First-principles data

compound & symmetry & system & expt. & functional & remark & result \\
\hline
Cd$_{2}$Au$_{3}$ & C2/m, monoclinic & (001) face, film thickness 14.2 Å & - & DFT-PBEsol & - & work function φ 4.48 eV \\
Mo$_{2}$WNb & Cmm2, orthorhombic & (010) face, film thickness 6.8 Å & - & DFT (r2SCAN) & - & work function φ 4.75 eV \\
In2PSb & R3m & - & - & PET-OMat-S (machine-learned potential) & - & lowest optical phonon frequency at Γ (imaginary shown as negative) 37.54 1/cm \\
RhLi$_{4}$H$_{4}$ & I4/m, tetragonal & (001) face, film thickness 6.0 Å & - & DFT-PBEsol & - & surface energy per unit area 0.73 J/m^2 \\
MoWS$_{2}$Se$_{2}$ & Cm, monoclinic & two-dimensional crystal, 1 monolayer & - & r2SCAN+rVV10 & - & hole effective mass (harmonic mean over directions) 0.497 m_0 \\
zinc-blende indium nitride & - & neutral copper interstitial defect, 32-atom supercell & - & DFT-PBEsol & - & maximum atomic displacement in the host lattice 0.119 Å \\
AlGa$_{2}$In$_{2}$P$_{5}$ & Cm, monoclinic & (010) face, film thickness 4.0 Å & - & DFT (r2SCAN) & - & average nearest-neighbor distance 2.328 Å; slab thickness between the outermost nuclei 2.832 Å; shortest interatomic distance 2.276 Å \\
MgZnSnGeO6 & R3 & - & - & SevenNet-l3i5 (machine-learned potential) & - & formation enthalpy -1.81 eV/atom \\
NaScO2 & R-3m & under +4.5% of biaxial strain in the (0001) plane & - & hybrid DFT (HSE06) & - & calculated largest energy gap near the Fermi level 5.771 eV; calculated E$_{gap}$ (HOMO-LUMO) 5.771 eV \\
damiaoite (In$_{2}$Pt) & - & (111) face, film thickness 14.7 Å & - & DFT-PBE & doubtful & density of states N(E) averaged over approximately E$_{F}$ ± 0.2 eV 0.384 states/eV per atom \\
Pt$_{3}$TeSe$_{5}$ & P3m1, trigonal & - & - & PBE+D3(BJ) & - & density of states N(E) averaged over approximately E$_{F}$ ± 0.4 eV 0.295 states/eV per atom \\
rhombohedral chromium tribromide & - & - & ordered moment = 2.74 μB (for Cr, extrapolated to 0 K, by neutron diffraction, on a powder) & SCAN & - & highest spin moment of any atom 2.973 μ_B \\
Al$_{2}$InSbAs$_{2}$ & Imm2, orthorhombic & (100) face, film thickness 8.4 Å & - & hybrid DFT (HSE06) & - & calculated VBM–CBM gap 1.53 eV \\
Na2LiAlH6 & Fm-3m & Pb substituting for Li, 1 in 4 & - & DFT-PBE & doubtful & total spin magnetic moment of the cell 0.401 μ_B; highest spin moment of any atom 0.026 μ_B \\
Zn$_{2}$SSe & P$\bar{4}$m2, tetragonal & neutral selenium monovacancy, 32 atoms per supercell, pure elements as reference & - & SevenNet-l3i5 (machine-learned potential) & - & energy of formation 3.56 eV \\
CdBe$_{3}$S$_{3}$Se & R3m, rhombohedral & (11$\bar{2}$0) face, film thickness 5.4 Å & - & DFT (r2SCAN) & - & calculated E$_{g}$^dir 2.318 eV \\
Ru$_{2}$GeSi & P4/mmm, tetragonal & (110) face, film thickness 4.2 Å & - & rVV10 & doubtful: it includes the strain energy of another functional's geometry & surface energy per unit area 1.63 J/m^2 \\
Fe2B & I4/mcm & - & formation enthalpy = -17 kcal/mol (298 K) & MACE-MPA-0 (machine-learned potential) & - & formation enthalpy -0.30 eV/atom \\
InGa3O6 & R3 & Ge substituting for Ga (site 1 of 3), 1 in 12 & - & revPBE & doubtful: it includes the strain energy of another functional's geometry & ΔE$_{sub}$ 1.63 eV \\
spinel Y2MgS4 & Fd-3m & - & - & PET-OMat-S+D3(BJ) (machine-learned potential) & - & volume per atom 24.1 Å^3/atom \\
beta-germanium nitride & P6$_{3}$/m, hexagonal & (0001) face, film thickness 4.6 Å & - & DFT (r2SCAN) & - & conduction band minimum below the vacuum level 5.67 eV \\
Ga2AlN3 & P3m1 & neutral Ga vacancy (site 1 of 4), 48-atom cell, from the pure elements & - & SevenNet-0+D3(BJ) (machine-learned potential) & - & energy of formation 7.51 eV \\
Sb₂SSeTe & R3m, rhombohedral & neutral antisite Te on the S sublattice (Te_S), 35-atom cell, from the pure elements & - & PBE+D3(BJ) & - & energy of formation 0.83 eV \\
Hf2ZrSi3N8 & P1 & neutral N vacancy (site 8 of 8), 28-atom cell & - & DFT-PBE & - & total spin magnetic moment of the cell 1 μ_B; highest spin moment of any atom 0.178 μ_B \\